Simulation summary

Calculations on CdSiN2 in I-42d (at 15 GPa) with HISS+SOC yield a calculated bandgap of 4.23 eV.
Calculations on RhO2F6 in P-1 (at 8 GPa) with r2SCAN+D3(BJ) yield a magnetization M of 0.11 μB/atom.
With PBEsol, we obtain for AgCdRbTe2 in I-4m2 a wavenumber of the lowest-lying optical phonon at the Brillouin zone centre (negative if imaginary) of 31.60 cm⁻¹.
Calculations on AuFe2Rh in C2/m with HSE06 yield a V/N of 14.3 Å^3/atom.
With r2SCAN+SOC, we obtain for Hf2InN in P63/mmc a density of states within about 0.2 eV of the Fermi energy of 0.341 states/eV per atom.
With PET-MAD-S 1.6 (machine-learned potential), we obtain for wurtzite SiGe in P63mc (at 2 GPa) a wavenumber of the lowest-lying optical phonon at the Brillouin zone centre (negative if imaginary) of 78.83 cm⁻¹.
With PBEsol, we obtain for K3NaSe4O10 in Pm (remark: doubtful) an orientationally averaged effective hole mass (harmonic average) of 6.569 m_0.
With WC, we obtain for Au2Cu2Mg2ScZr in P-4m2 a density of states within about 0.2 eV of the Fermi energy of 0.597 states/eV per atom.
Calculations on AlCNSi in P3m1 (+1.2% (0001) biaxial strain) with LDA yield a strain energy per atom of 4.900 meV atom⁻¹ and a mean in-plane stress σ_∥ (positive = tensile) of 6.280 GPa.
Calculations on F8SiSr2 in C2/m (+2% uniaxial strain parallel to [001]) with TM yield a calculated min. direct gap of 6.514 eV.
Calculations on AgH5Rb4 in R-3m with PBEsol yield an orientationally averaged effective hole mass (harmonic average) of 0.902 m_0.
With PET-OMat-S (machine-learned potential), we obtain for YTi2Rh3 in P4/mmm a wavenumber of the lowest-lying optical phonon at the Brillouin zone centre (negative if imaginary) of 68.50 cm⁻¹.
Calculations on GeMg4O8Sn in P3m1 with PBEsol yield a G_VRH of 45.17 GPa, a VRH-averaged elastic modulus E of 118.8 GPa, an elastic constant C11 of 155.1 GPa, an elastic constant C12 of 72.69 GPa and an elastic constant C13 of 58.85 GPa.
Calculations on Al2C4Mo3Ta3 in P3m1 with PBEsol yield an elastic constant C33 of 380.3 GPa, an elastic constant C44 of 153.0 GPa, a ν_H of 0.269, a speed of sound (longitudinal, polycrystalline) of 6.270 km s⁻¹, a transverse sound velocity v_t of the polycrystalline aggregate of 3.527 km s⁻¹ and a Debye temperature from elastic constants of 501.3 K.
Calculations on As2BaTi in P63/mmc (+2.4% (0001) biaxial strain) with HISS (remark: doubtful) yield a strain energy per atom of 9.415 meV atom⁻¹.
Calculations on Cd6SeTe5 in P3m1 with HSE06 yield a V/N of 34.3 Å^3/atom.
Calculations on AlAsO4 in Cmmm with PET-OMAD-S (machine-learned potential) (remark: without LO-TO splitting) yield a top zone-centre optical mode of 813 cm⁻¹.
With B3PW91, we obtain for Hg2SSe4Zn3 in R3m a calculated min. direct gap of 1.132 eV.
Calculations on Br3ClIr in Cc with rVV10 (remark: doubtful) yield a wavenumber of the lowest-lying optical phonon at the Brillouin zone centre (negative if imaginary) of 41.91 cm⁻¹.
With PET-OMAD-S (machine-learned potential), we obtain for CaRhSn3 in I4mm an incompressibility of 69 GPa.
Calculations on wolframite NiO4W (+1.5% (010) biaxial strain) with LDA+U (remark: not the ground state) yield a largest local spin magnetic moment μ_spin of 1.778 μ_B. When unstrained NiO4W (P2/c) is measured, the ordered moment is 2.25 μB (single crystal, for Ni, single-crystal neutron diffraction).
Calculations on CsF6LiPd in P312 with DD-RSH-CAM yield a calculated bandgap of 9.01 eV.
Calculations on GeSe4Sn in C2/m (+1.5% biaxial (100) strain at constant perpendicular cell length) with r2SCAN+D3(BJ) yield a strain energy per atom of 5.154 meV atom⁻¹ and a mean in-plane stress σ_∥ (positive = tensile) of 2.165 GPa.
With r2SCAN, we obtain for InAl3Sb4 in I-42m an enthalpy of formation of -0.25 eV atom⁻¹.